According to r²SCAN+rVV10, GaGeBi2 in Pm has an average volume per atom of 30.5 A^3/atom. At the r²SCAN+rVV10 level, AgSn2Bi3 in Imm2 shows an average volume per atom of 36.8 A^3/atom. At the r²SCAN+U level, Ir3 O20 Ru2 Si2 Ti3 in Cmm2 shows a ΔHf of -2.13 eV atom⁻¹. At the PBEsol+DMFT at 600 K with U = 3 eV and a fixed double counting level, BaNi2Pd3 intermetallic in P6/mmm (u: 3.0, double counting: fixed, kelvin: 600) shows a DMFT magnetic-ion character of the band-edge states (lesser of the two edge values, 0 if there is no gap or a broad band defines it) of 0.00 %. According to r²SCAN+rVV10, TiSeF8 in P21/c (no spin) has a calculated energy gap of 4.73 eV. At the DFT (r2SCAN) level, Be2 Ge1 La2 Si1 in P-6m2 shows a ΔHf of -0.65 eV atom⁻¹. According to r²SCAN+rVV10, La2 O12 S2 Te2 in P21/c has a ΔHf of -2.12 eV atom⁻¹. At the DFT (r2SCAN) level, Sr2NbVO6 in I41/amd shows a bulk modulus K of 172 GPa. According to DFT-PBEsol, Ti5Ni8Ga3 intermetallic in Pm-3m has a bulk modulus K of 179 GPa. According to GW (G0W0@HSE06), As14 Cr1 Cs10 I2 O4 in P1 (start: HSE06) has a calculated energy gap of 2.51 eV. At the r²SCAN+rVV10 level, Ag2 Hg1 S3 Si1 Te1 in Cm shows a ΔHf of -0.32 eV atom⁻¹. According to DFT (r2SCAN), the rock-salt manganese(II) oxide (100) surface in Fm-3m has a VBM depth below vacuum of 3.89 eV. At the DFT (r2SCAN) level, the calcium iron aluminum germanide CaFeAlGe2 in P3m1 shows a bulk modulus K of 63 GPa. According to r²SCAN+U, F3 Fe2 N1 in P21/c has an average volume per atom of 12.6 A^3/atom. According to DFT (r2SCAN), the manganese thallium arsenide Mn4Tl3As4 in I4/mmm has a bulk modulus K of 31 GPa. At the DFT (r2SCAN) level, FeNi3Si2 in Pmc21 shows an average volume per atom of 10.8 A^3/atom. At the r²SCAN+U level, Lu2CuNiO5 in Pmc21 shows a ΔHf of -2.44 eV atom⁻¹. According to DFT (r2SCAN), Nb7Ge in C2/m has a ΔHf of -0.10 eV atom⁻¹. At the DFT (r2SCAN) level, SrCoPd in P4mm shows a ΔHf of -0.32 eV atom⁻¹. At the DFT (r2SCAN) level, the lanthanum rhodium hydride LaRhH3 in Pm-3m shows a crystal density of 7.48 g cm⁻³, an E_compound − E_competing phases of 5 meV/atom, a cohesive energy per atom of 3.91 eV atom⁻¹ and a density of states at the Fermi level of 0.31 per eV per atom. According to r²SCAN+rVV10, the nickel indium phosphide Ni3InP5 in P2/m (no spin) has a ΔHf of -0.32 eV atom⁻¹. According to DFT (r2SCAN), Sn5C in P2/m has a crystal density of 5.22 g cm⁻³, an E_compound − E_competing phases of 80 meV/atom, a cohesive energy per atom of 3.91 eV atom⁻¹ and a density of states at the Fermi level of 0.07 per eV per atom. According to DFT (r2SCAN), FeCo4Ge in C2/m has a shear modulus of elasticity of 89 GPa and an E of 230 GPa. According to DFT (r2SCAN), cadmium orthosilicate (Cd2SiO4) in I4/mmm has a bulk modulus K of 203 GPa. In the lab, Cd2SiO4 (Fddd) shows a bulk modulus of 119.5 GPa (by diffraction, on a single crystal).